First-principles data

Al$_2$CoCu [Fm$\bar{3}$m, No. 225] / PBEsol / density of states within about 0.2 eV of the Fermi level: 0.512 states/eV per atom / mean Fermi velocity: 5.577 10⁵ m/s
cubic HfO$_3$Sr [Pm$\bar{3}$m, No. 221] / LDA / bulk modulus: 192 GPa
Cd$_2$HgO$_4$Zn [P3m1, No. 156] / MACE-MPA-0 (machine-learned potential) / volume: 16.2 Å³/atom
CuOsZr$_2$ [P4/mmm, No. 123], -0.8% uniaxial strain parallel to [110] / PBE / mean transverse strain: 0.292 %
Se$_4$SnV, free-standing 2D crystal, uniaxial strain ε$_{xx}$ = -2%, x ∥ shortest lattice vector / PBEsol / transverse strain in the plane: 0.673 %
LaO [Fm$\bar{3}$m, No. 225], at the lattice parameters of CeO / revPBE / density of states within about 0.2 eV of the Fermi level: 0.372 states/eV per atom / mean Fermi velocity: 9.217 10⁵ m/s
InGa2As2Bi [P3m1], on the lattice of InGa2Sb2Bi / PBEsol / density of states within about 0.2 eV of the Fermi level: 0.120 states/eV per atom
hcp Ag [P63/mmc] / EAM (force field) / volume: 17.1 Å³/atom [expt.: volume 17.81 Å³/atom (diffraction)]
AlN$_3$Sc$_2$ [Immm, No. 71], ε$_{biax}$ = +0.5% in the (001) plane / MS2 / hole mass (harmonic mean over directions): 0.415 m_e / energy relative to the unstrained cell: 0.758 meV/atom / mean in-plane stress, positive in tension: 2.551 GPa
PbSiSe3 [R3m], +1.6% biaxial strain in the (0001) plane / rev-vdW-DF2 / density of states within about 0.2 eV of the Fermi level: 0.289 states/eV per atom / energy relative to the unstrained cell: 2.113 meV/atom / mean in-plane stress, positive in tension: 0.542 GPa
CoMnNi$_6$ [P4/mmm, No. 123], -3% uniaxial strain parallel to [110] / LDA / magnetic moment: 1.05 μB/atom
C$_4$HfSi$_3$ [P3m1, No. 156], at 3 gigapascals / mBJ / electron effective mass: 0.55 m_e
S$_4$Se$_2$Sn$_3$ [C2/m, No. 12], 44% unlike-species pairs, C2/m ordering / PBE+D3(BJ) / energy relative to the C2/m order with 39% unlike pairs: -3.450 meV/atom
CsRbMn2O3 [Pnma] / r2SCAN / largest spin moment on one atom: 4.230 μB
K4CoSi2O7 [P-1] / PBE+U / largest spin moment on one atom: 2.660 μB
1:2 ordered perovskite Ba$_3$CoO$_9$Ta$_2$ / WC / density of states within about 0.4 eV of the Fermi level: 0.236 states/eV per atom / spin polarisation near the Fermi level: -99.83 % / largest spin moment on one atom: 2.603 μB